DFT results

At the PET-OMat-S (machine-learned potential) level, In4NSb3 (I222) shows a volume of 25.0 Å³/atom.

According to PET-OMAD-S (machine-learned potential), NbHf3CN3 (Amm2) has a volume of 11.4 Å³/atom.

At the r2SCAN+SOC level, Sr4Cd3Ga (Pmm2) shows a volume of 34.1 Å³/atom.

According to GGA-PBEsol, BaSiF6 (R-3) has a volume of 14.0 Å³/atom. As measured, BaSiF6 (R-3m) has a volume of 13.08 Å³/atom (diffraction).

According to LAK, HgPb4S5 (I4) has a volume of 27.6 Å³/atom.

At the GGA-PBEsol level, Ta2CrFeRu2 (C2/m) (+3% uniaxial strain along [100]) shows a volume of 14.2 Å³/atom.

According to r²SCAN, In4Al4Cr3 (Cm) (remark: not the ground state) has a volume of 18.1 Å³/atom.

According to r²SCAN, ordered HfSi1.25Ge0.75 (Cm) has a volume of 16.8 Å³/atom.

At the r²SCAN level, TaZrSrBaO6 (P4/nmm) shows a volume of 14.0 Å³/atom.

According to r2SCAN+D3(BJ), C3H3BrN2O3 (P21/m) has a volume of 11.8 Å³/atom.

According to WC, SrPdH6 (R-3m) has a volume of 9.9 Å³/atom.

At the HSE06+D3(BJ) level, TaO2 (R-3m) shows a volume of 12.0 Å³/atom. In the lab, TaO2 (I41/a) shows a volume of 11.31 Å³/atom (diffraction).